Task: estimate the DFT-r2SCAN result for BaZnPb6 (space group P4/mmm).
Answer: average volume per atom 33.4 A^3/atom

Q: What does DFT-r2SCAN give for ordered W1.5Mo0.5Si (space group Fmm2) (ε_[100] = +2%, uniaxial)?
A: The first-shell W bond distance (max.) is 3.161 Å and the mean lateral strain ε_lat is -0.543 %.

Q: What does MS-PBEl give for antiperovskite Co4N (ε_[001] = +1%, uniaxial)?
A: The density of states N(E) averaged over approximately EF ± 0.2 eV is 0.966 states/eV per atom, the spin polarization around the Fermi energy is -76.75 % and the largest on-site spin moment is 2.034 μ_B.
In experiments on Co4N (Pm-3m), the ordered moment is 1.75 μB (film, for Co, 17 K, polarised neutron reflectivity at 0.5 T).

Q: What does DFT-PBEsol give for BaLaAgS3 (space group Cmcm)?
A: The isotropic shear modulus μ (Hill approximation) is 13.66 GPa, the Young's modulus E in the Hill approximation is 37.56 GPa, the Poisson's ratio (Hill) is 0.375, the speed of sound (longitudinal, polycrystalline) is 3.592 km s⁻¹ and the speed of sound (shear waves, polycrystal) is 1.606 km s⁻¹.

Task: estimate the PET-MAD-S 1.6+D3(BJ) (machine-learned potential) result for C14H16N2Se6 (space group P-1) (pressure: 4 GPa).
Answer: average volume per atom 9.9 A^3/atom

Q: What does DFT-PBEsol give for SrPdCl6 (space group R-3m)?
A: The hole conductivity effective mass (directional harmonic mean) is 1.616 m0.

Task: estimate the DFT-PBEsol result for SiO2 (space group Ia-3d) (+1.5% biaxial strain in the (111) plane).
Answer: lowest ω_opt(Γ) (< 0 if imaginary) 32.59 1/cm, one-third of the trace of the high-frequency dielectric tensor 2.052, zero-frequency electronic refractive index (directional average) 1.432 and linear birefringence (e-ray index minus o-ray index) -0.010
As measured, unstrained SiO2 (amorphous) has an electronic permittivity of 2.25. As measured, unstrained SiO2 (quartz, P3121) has a refractive index of 1.553 (at 589.3 nm, 293 K). As measured, unstrained SiO2 (α-quartz, P3121) has a size of the birefringence of 0.0092 (single crystal, at 550 nm).

Q: What does DFT-r2SCAN give for Ru5Mn3 (space group I4/mmm) (remark: not the ground state; doubtful)?
A: The average volume per atom is 13.7 A^3/atom.

Task: estimate the OFR2 result for CsNa2Au3Sb2 (space group R-3m).
Answer: electron band mass 0.21 m0

Task: estimate the DFT-r2SCAN result for Li3LuBi2 (space group P-3m1).
Answer: average volume per atom 22.0 A^3/atom

Task: estimate the DFT (LDA) result for PtCo3 (space group Pm-3m) (on the lattice of PtCu3).
Answer: total magnetic moment per atom 1.37 μ_B/atom

Q: What does DFT-PBEsol give for Hf2CoSi2 (space group C2/m)?
A: The average volume per atom is 15.3 A^3/atom.

Q: What does DFT (LDA) give for CrSb2 (space group Pnn2) (under uniaxial strain of +2% in the [100] direction, other dimensions fixed)?
A: The total magnetic moment per atom is 0.00 μ_B/atom.
Experiment gives unstrained CrSb2 (I4/mcm) a saturation moment per atom of 0.4 μB (saturation moment).

Q: What does DFT-HSE06 give for Pb4Te2SSe (space group Cm)?
A: The electron band mass is 0.40 m0.

Q: What does DFT-PBEsol give for Ta2Ga3 (space group P-1) (remark: doubtful: it relaxed to a cell whose proportions differ from the given one's by over 8%)?
A: The calculated energy gap is 0.00 eV.

Q: What does AM05 give for YHf2N3 (space group I4/mmm)?
A: The density of states N(E) averaged over approximately EF ± 0.2 eV is 0.235 states/eV per atom.